First-principles data

the manganese zinc titanium oxide MnZnTi2O6 in #146 (+0.75% shear deformation between [1-100] and [11-20]) was studied in DFT-PBE, where its magnetic moment per atom equals 0.50 μB per atom. Zr4CrC2N3 in #139 was studied in SCAN, where its magnetic moment per atom equals 0.27 μB per atom. KLaZrRuO6 in #216 was studied in DFT-PBEsol, where its magnetic moment per atom equals 0.20 μB per atom. Within PW91, VGeSn in #43 is found to have a magnetic moment per atom of 0.22 μB per atom. Within rSCAN, Fe2CoNi in P4/mmm is found to have a magnetic moment per atom of 2.13 μB per atom. Within DFT-PBEsol, LiFePO4 in I-4 (spins alternating (110) planes) is found to have a magnetic moment per atom of 0.00 μB per atom. When LiFePO4 (orthorhombic olivine, Pnma) is measured, the saturation moment per atom is 0.6286 μB (single crystal, in a saturating field, 5 K, pulsed-field magnetization). Within DFT (r2SCAN), the strontium cobalt tantalum oxide Sr3CoTa2O9 in #5 is found to have a magnetic moment per atom of 0.20 μB per atom. NiAgPt2 intermetallic in #123 (fixed NiAgCu2 cell) was studied in DFT (LDA), where its magnetic moment per atom equals 0.00 μB per atom. Within DFT-PBEsol, the hafnium molybdenum sulfide HfMoS4 in #115 (fixed HfZrS4 cell) is found to have a magnetic moment per atom of 0.33 μB per atom. MnFe5 intermetallic in #164 (biaxial ε∥ = +1.5%, (0001) plane) was studied in DFT (LDA), where its magnetic moment per atom equals 1.83 μB per atom. CoPdNi intermetallic in #107 was studied in DFT-PBE, where its magnetic moment per atom equals 0.92 μB per atom. the cesium copper fluoride Cs3CuF5 in #127 (ε_[110] = +1.5%, uniaxial) was studied in PBEsol+U, where its magnetic moment per atom equals 0.11 μB per atom. HfFe6Ge6 in P6/mmm was studied in DFT-PBEsol, where its magnetic moment per atom equals 0.81 μB per atom. Within DFT-PBE, Fe2CoNiB2 in Cm is found to have a magnetic moment per atom of 0.86 μB per atom. Ti2NbVO8 in Cmm2 was studied in rev-vdW-DF2, where its magnetic moment per atom equals 0.17 μB per atom. Within WC, Al2TaCo3 intermetallic in #8 is found to have a magnetic moment per atom of 0.09 μB per atom. Within DFT-PBEsol, yavapaiite-type BaMoP2O8 ((001) plane strained biaxially by +1.6%, remaining dimensions unchanged) is found to have a magnetic moment per atom of 0.17 μB per atom. Within DFT (r2SCAN), the potassium iron arsenide KFe2As2 in #139 (ε_[110] = -4.5%, uniaxial) is found to have a magnetic moment per atom of 0.60 μB per atom. GdCu intermetallic in #221 was studied in DFT (r2SCAN), where its magnetic moment per atom equals 3.63 μB per atom. the vanadium molybdenum telluride VMoTe2 in #164 was studied in DFT (r2SCAN) (remark: doubtful), where its magnetic moment per atom equals 0.25 μB per atom. the nickel tungsten oxide NiWO4 in #13 (biaxial ε∥ = +1.5%, (001) plane) was studied in DFT (r2SCAN), where its magnetic moment per atom equals 0.33 μB per atom. the barium titanium ruthenium oxide Ba2TiRuO6 in #25 (+0.75% shear deformation between [010] and [100]) was studied in DFT-PBEsol, where its magnetic moment per atom equals 0.03 μB per atom. CoTi in P-3m1 was studied in DFT-PBEsol, where its magnetic moment per atom equals 0.69 μB per atom. Within AM05, the manganese vanadium arsenide MnVAs2 in #164 is found to have a magnetic moment per atom of 0.67 μB per atom. Within PBEsol0, the tantalum titanium vanadium oxide TaTiV2O8 in #8 (biaxial ε∥ = -2%, (001) plane) is found to have a magnetic moment per atom of 0.25 μB per atom. Within AM05, the sodium nickel oxide NaNiO2 in #14 (biaxial ε∥ = +2%, (001) plane) is found to have a magnetic moment per atom of 0.25 μB per atom. the cesium vanadium iodide CsVI3 in #194 (magnetic ordering: ferromagnetic) was studied in DFT (r2SCAN), where its magnetic moment per atom equals 0.60 μB per atom. YMn2Ge2C in #123 (ferromagnetic (001) planes stacked antiferromagnetically) was studied in DFT-PBE, where its magnetic moment per atom equals 0.00 μB per atom. the iron aluminum fluoride FeAlF5 in #71 (ε_[010] = +2.25%, uniaxial) was studied in DFT-PBEsol, where its magnetic moment per atom equals 0.57 μB per atom. Within DFT-PBEsol, TiMoN2 in P-6m2 is found to have a magnetic moment per atom of 0.04 μB per atom. BeCo in Pm-3m was studied in PW91 (remark: doubtful), where its magnetic moment per atom equals 0.14 μB per atom. Bi2RuFeO6 in R3 (-2% biaxial strain in the (11-20) plane) was studied in DFT-PBEsol, where its magnetic moment per atom equals 0.39 μB per atom.